HSE06 hybrid DFT gives ordered Mg0.25Zn0.75S in P-43m a computed least direct gap of 3.51 eV, a density of 3.51 g/cm³ and an energy above competing phases of 14 meV/atom. In the lab, Mg0.25Zn0.75S (alloy, P63mc) shows a band gap of 3.95 eV (film, 300 K, optical transmission).
the study of a defect (r²SCAN, against HSE06's band edges) gives Cu on Ga's site in Ga3AlN4 in Cm a defect's formation energy in mid-gap, under the growth that favours it of 3.77 eV.
r²SCAN, harmonic predicts that YCa8Sr23O32 in P4/mmm has a lowest optical phonon at Γ (negative if imaginary) by r2SCAN of 91 cm⁻¹, a highest phonon at Γ without the LO shift by r2SCAN of 458 cm⁻¹, a lowest phonon among the waves that double the cell (negative if imaginary) by r2SCAN of 55 cm⁻¹, a most imaginary phonon (negative, or 0 if there is none) by r2SCAN of 0 cm⁻¹, a top of the phonon spectrum by r2SCAN of 462 cm⁻¹ and a mean phonon frequency by r2SCAN of 233 cm⁻¹.
HSE06 hybrid DFT predicts that YAuO2 in P63/mmc has a volume of 16 Å³/atom.
DFT (PBEsol) gives the (0 1 1) Sc3BiTe2 surface in Cmcm a work function of 3.5 eV.
r²SCAN+rVV10 predicts that Bi8Al15MoAs8 in C2 has a shear modulus of 30 GPa and a Young's modulus of 76 GPa.
r2SCAN meta-GGA gives Cu2Gd in Imma a bulk modulus of 84 GPa.
HSE06 hybrid DFT predicts that Zn2GaO2N in Cmc21 has a computed band gap of 2.7 eV.